compound	space group	system	theory	remark	result	lab value
Ir3Rh2CoSr3Ge6	#22	-	vdW-DF-C09	-	D(E) averaged from about 0.4 eV below to about 0.4 eV above EF 0.377 states/eV per atom	-
MgMnP	P4/nmm	(100) surface, 7.4 Å film	DFT-r2SCAN	-	average distance from each atom to its closest neighbor 2.450 Å; slab thickness between the outermost nuclei 5.823 Å; minimum interatomic distance 2.327 Å	-
AgPdSrBa	#216	(110)-oriented surface, 16.2 Å thick layer	DFT-HSE06	doubtful: it includes the strain energy of another functional's geometry	γ_surf 0.4 J/m2	-
HgRbF2Br	#11	(110)-oriented surface, 3.9 Å thick layer	DFT-HSE06	-	calculated electronic band gap 4.5 eV	-
MnCrSb2O8	#65	(100)-oriented surface, 9.6 Å thick layer	r2SCAN+rVV10	not the ground state	D(E) averaged from about 0.2 eV below to about 0.2 eV above EF 0.273 states/eV per atom; spin polarization near the Fermi level 63.79 %; largest single-site spin moment (m_max) 3.545 Bohr magnetons	-
naquite (FeSi)	-	substitutional zinc on the silicon site, sublattice concentration 1/16	optPBE-vdW	doubtful	ΔE_sub 1.6 eV	-
Na5Li3	Im-3m	-	AM05	-	incompressibility 9 GPa	-
CuYSi	#194	-	DFT-HSE06	-	D(E) averaged from about 0.4 eV below to about 0.4 eV above EF 0.267 states/eV per atom	-
Pt3HfSe8	#12	2D slab, thickness 1 layer	HSE12s+SOC	-	calculated smallest direct gap 1.440 eV	-
LaAgInGa	F-43m	(110) surface, 10.0 Å film	r2SCAN+rVV10	-	γ_surf 0.9 J/m2	-
Ba2V2O5	P4/mmm	neutral V vacancy, 36-atom cell	DFT-PBEsol	doubtful	D(E) averaged from about 0.4 eV below to about 0.4 eV above EF 0.399 states/eV per atom; spin polarization near the Fermi level 22.62 %; total spin magnetic moment of the cell 4.479 Bohr magnetons; largest single-site spin moment (m_max) 1.295 Bohr magnetons	-
Sn2Ge2SeTe3	#6	-	r2SCAN+rVV10	-	cell parameter a 4.705 Å; b lattice parameter 4.187 Å; length of lattice vector c 11.78 Å; density ρ 6.044 g cm⁻³; average distance from each atom to its closest neighbor 2.725 Å; mean shortest distance from Se to any other atom 2.515 Å	-
Pt2SnTaSe8	#6	2D slab, thickness 1 layer	HSE06+D3(BJ)	doubtful: it includes the strain energy of another functional's geometry	E_form -0.3 eV atom⁻¹	-
SnInCu6	#187	(11-20)-oriented surface, 13.6 Å thick layer	DFT-HSE06	-	D(E) averaged from about 0.2 eV below to about 0.2 eV above EF 0.272 states/eV per atom	-
Zr2Hf5N7	#139	substitutional carbon on the nitrogen site (site 2 of 4), doped with 14.3% carbon	vdW-DF2	-	D(E) averaged from about 0.4 eV below to about 0.4 eV above EF 0.314 states/eV per atom	-
scheelite-type VLuO4	#88	substitutional titanium on the lutetium site, sublattice concentration 1/4	DFT-HSE06	doubtful	calculated width of the largest electronic gap close to EF 2.261 eV	undoped VLuO4 (I41/amd): band gap = 3.76 eV (optical absorption)